## BiCsGeS₄ (space group No. 14), r2SCAN+rVV10 optimized structure
LC-ωPBE results
theoretical min. direct gap: 7.27 eV

## NaS₂Yb (space group No. 166)
rVV10 results
magnetic moment: 0.19 μ_B/atom
experiment: saturation moment per atom = 0.4 μB (in a saturating field, in the basal plane, high-field magnetization)